DFT results

With SevenNet-0 (machine-learned potential), we obtain for NiAlLa2O6 (C2/m) a volume per atom of 11.5 Å³ per atom. With vdW-DF3-opt2, we obtain for Cu3CsSe2 (P-3m1) a volume per atom of 28.2 Å³ per atom. In the lab, unstrained BeO (P63mc) shows a volume of 6.90 Å³/atom (diffraction). Calculations on BeO (I4/m) ((001)-plane biaxial strain: +3%) with Tersoff (force field) yield a volume per atom of 9.8 Å³ per atom. With r²SCAN+D3(BJ), we obtain for P8Se3S (Cm) a volume per atom of 20.7 Å³ per atom. With PBEsol+D3(BJ), we obtain for Hg3Mg2Se3Te2 (R3m) ((0001)-plane biaxial strain: -1.5%) a volume per atom of 29.1 Å³ per atom. With DFT (PBEsol), we obtain for SrS2 (C2/c) a volume per atom of 24.5 Å³ per atom. Calculations on K3Na6As2P (Immm) (+3% biaxial strain in the (010) plane) with HSE03 yield a volume per atom of 25.5 Å³ per atom. With HSE06 hybrid DFT, we obtain for V4NbZr (F-43m) (-0.5% [111] uniaxial strain) a volume per atom of 15.5 Å³ per atom. Calculations on Li2K2SSe (P4mm) with vdW-DF-cx yield a volume per atom of 23.0 Å³ per atom. Measurements on Lu2Ge2O7 (P41212) find a volume of 12.43 Å³/atom (diffraction). With DFT (PBEsol), we obtain for Lu2Ge2O7 (C2/m) a volume per atom of 13.6 Å³ per atom. Calculations on Pt3Se8 (R-3) with DFT (PBEsol) yield a volume per atom of 19.4 Å³ per atom. Calculations on Cu3V (Pm-3m) with r2SCAN meta-GGA yield a volume per atom of 12.6 Å³ per atom. With r2SCAN meta-GGA, we obtain for Al5Ga (P-6m2) a volume per atom of 16.2 Å³ per atom. With r2SCAN meta-GGA, we obtain for Al3Sc2La (P4/mmm) a volume per atom of 21.9 Å³ per atom. Calculations on ZnGeO3 (Amm2) with HSE06 hybrid DFT yield a volume per atom of 14.4 Å³ per atom. With HSE06 hybrid DFT, we obtain for SnTi3 (Pm-3n) a volume per atom of 17.7 Å³ per atom. Calculations on Sr6AlFeO2 (Fm-3m) (-1.5% uniaxial strain along [111]) with BEEF-vdW (remark: doubtful) yield a volume per atom of 27.8 Å³ per atom. With r²SCAN+D3(BJ), we obtain for BiSeCl (P6_3mc) a volume per atom of 29.7 Å³ per atom. With WC, we obtain for elpasolite CuKCs2F6 ((111)-plane biaxial strain: -2.4%) a volume per atom of 16.9 Å³ per atom. With SCAN, we obtain for GaHf2N (R3m) (at a pressure of 10 GPa) a volume per atom of 14.3 Å³ per atom. With r2SCAN meta-GGA, we obtain for WCuS4 (P2/c) a volume per atom of 18.4 Å³ per atom. With rVV10, we obtain for AlAsSiS (P3m1) a volume per atom of 23.1 Å³ per atom. Calculations on In2LiKSe4 (I-4) with r2SCAN meta-GGA yield a volume per atom of 29.7 Å³ per atom. When Zn3V (Pm-3m) is measured, the volume is 14.24 Å³/atom (diffraction). Calculations on Zn3V (Fm-3m) with SevenNet-0 (machine-learned potential) yield a volume per atom of 14.1 Å³ per atom. With PET-OMAD-S (machine-learned potential), we obtain for La6MoS12 (R-3) a volume per atom of 25.4 Å³ per atom. Calculations on Pd3Sc2Mg (P4/mmm) (+1.2% [110] uniaxial strain) with DFT (PBEsol) yield a volume per atom of 16.9 Å³ per atom. Calculations on Li2ZnSnS4 (I-42m) with DFT-LDA yield a volume per atom of 20.0 Å³ per atom. Calculations on AlGaZn2Li (F222) with r²SCAN+D3(BJ) yield a volume per atom of 17.0 Å³ per atom. Calculations on Ca2N2F (C2/c) ((001)-plane biaxial strain: +2%) with DFT (PBEsol) yield a volume per atom of 14.9 Å³ per atom. Calculations on ZnRu2V (P4/mmm) (at a pressure of 8 GPa) with r²SCAN+SOC yield a volume per atom of 12.9 Å³ per atom. With MACE-MPA-0 (machine-learned potential), we obtain for CdPb4Te5 (I4/mmm) a volume per atom of 34.2 Å³ per atom. Calculations on ZrBaN2 (I-42d) with MACE-MPA-0+D3(BJ) (machine-learned potential) yield a volume per atom of 19.0 Å³ per atom.